crystal  space group  case  method  remark  calculated energy gap [eV]  experiment
C10H12N2  Cc  pressure: 1.5 GPa  HSE06+D3(BJ)  -  3.72  -
In2CuAgS4  Fmm2  -  DFT-HSE06  -  1.14  -
CaBi2O6  P-31m  -  M11  -  7.55  -
Sn4Co  Ccce  with the lattice vectors of AuSn4  DFT-HSE06  -  0.00  -
MgCN2  R-3m  uniaxially strained by -2% along [0001]  GW (G₀W₀@PBE)  -  6.18  -
PbPd2Sc2  P4/mbm  +1.5% equibiaxial strain in (110)  r2SCAN-L  -  0.00  -
Cs3Cl2Br  P-6m2  [0001] axis strained by +1.6%, remaining dimensions unchanged  HSE06@PBE  -  5.61  -
Ni7Mo  P-6m2  -  HSE12s  -  0.00  -
B7N3As2Sb2  R3m  -  revTPSS  -  0.00  -
tetragonal zircon VBiO4  I41/amd  -  DFT-PBEsol  -  2.50  -
Hf3ZrBi2P2  P3m1  -  DFT-PBEsol  -  0.00  -
C20H28Cl2O4  P21/c  -  HSE06+D3(BJ)  -  5.16  -
tetragonal CaTiO3  I4/mcm  +2.25% shear strain between [100] and [001]  SCAN+rVV10  -  2.73  CaTiO3 (Pnma): band gap 3.4 eV (n-type)
β-InSe  P63/mmc  +1.2% shear strain between [1-100] and [11-20]  PBEsol+D3(BJ)  -  0.39  unstrained InSe (P63/mmc): band gap 1.28 eV
PuGa  I4/mmm  +0.75% uniaxial strain along [110]  DFT (LDA)  doubtful: it relaxed to a cell whose proportions differ from the given one's by over 8%  0.00  -
NdOI  P4/nmm  -  MS0  -  1.95  -
NiZrSi3  Cmmm  pressure: 6 GPa  optB86b-vdW  -  0.00  -
TiCdN2  I-42d  -  DFT-r2SCAN  -  2.16  -
TiPb2O3F2  P4/nmm  -  PBEsol0  -  4.53  -
AgTl5  I4/mcm  -  DFT-HSE06  -  0.00  -
Pb2SeBr2  R-3m  uniaxially strained by -1.2% along [1-100]  DFT-HSE06  -  2.03  -
SnHfCd2Cu4S8  Amm2  uniaxially strained by +0.8% along [100]  DFT-HSE06  -  1.68  -
HfZrTi2Se8  -  sheet, +0.5% uniaxial strain in its plane, at right angles to a shortest lattice vector  DFT-PBEsol  -  0.00  -
ZrHfSc6Mg4  I4/mmm  +1% equibiaxial strain in (001)  DFT-PBEsol  -  0.00  -
GaIr4Mn3  Pmmm  -2.4% equibiaxial strain in (001), other strain components zero  DFT-HSE06  -  0.00  -
MgCd2Hg2Se5  R3m  -  DFT-HSE06  -  0.85  -
In2NaAgTe4  I-42m  -  vdW-DF-cx  -  0.27  -
Sn6H18F2N2Pd  C2/m  pressure: 1.5 GPa  r2SCAN+rVV10  -  2.15  -
TaMoTiC3  P3m1  uniaxially strained by -3% along [0001]  HSEsol  -  0.00  -
TaZrSrBaO6  I-4m2  -  DFT-HSE06  -  0.00  -
SrBa2I6  P-62m  -  DFT-HSE06  -  3.81  -
MoVPtS6  Cm  with the lattice vectors of PtVMoSe6  PBEsol+DMFT  -  0.00  -